DFT results

1. Cs3LuF6 (No. 225): WC theoretical electronic band gap 5.03 eV
2. PbSnO3 (No. 140): revTPSS theoretical electronic band gap 1.94 eV; vs measured: PbSnO3 (Fd-3m): band gap = 2.8 eV (powder, UV-vis diffuse reflectance)
3. Se2S (P1): N12-SX theoretical electronic band gap 2.46 eV
4. Mg3HgS3Se (Amm2), on the lattice of Cd3HgS3Se: HSE06 theoretical electronic band gap 2.23 eV
5. Nb8Co4SnSb3 (No. 8), biaxially strained by -3.6% in the (100) plane, cell otherwise fixed: r2SCAN theoretical electronic band gap 0.00 eV
6. NbCr3Al2C2 (P3m1), -1% biaxial strain in the (0001) plane: r2SCAN theoretical electronic band gap 0.00 eV
7. CoRu (No. 166), at 9 GPa: r2SCAN theoretical electronic band gap 0.00 eV
8. Ta2SnSe4 (No. 44), +1.2% (100) biaxial strain: SOGGA theoretical electronic band gap 0.00 eV
9. Mn3Ni2IrSi6 (No. 12): r2SCAN-L theoretical electronic band gap 0.00 eV
10. Cu2CdGeTe4 (No. 82), keeping the Cu2ZnGeTe4 lattice: r2SCAN (remark: doubtful: the gap is so narrow that the bands may be crossed or inverted) theoretical electronic band gap 0.02 eV
11. Sc4In3N7 (I4/mmm): PBEsol theoretical electronic band gap 0.38 eV
12. CaAl2O4 (No. 11): HSEsol theoretical electronic band gap 6.77 eV
13. Pt4Te (No. 114), keeping the Pt4Se lattice: PBEsol theoretical electronic band gap 0.00 eV
14. SnInBiTe4, atomically thin sheet: GW (G0W0@PBE) theoretical electronic band gap 0.55 eV
15. WTe2 (No. 187), -1% (0001) biaxial strain: HSE06 theoretical electronic band gap 1.36 eV; vs measured: WTe2 (1T', 6-layer polytype): band gap = 0.06 eV (quantum spin Hall monolayer on bilayer graphene/6H-SiC, scanning tunneling spectroscopy)
16. rock-salt CaO (Fm-3m), -1.2% biaxial strain in the (110) plane: HSE06 theoretical electronic band gap 5.26 eV; vs measured: unstrained CaO (Fm-3m): band gap = 6.9 eV (direct, optical)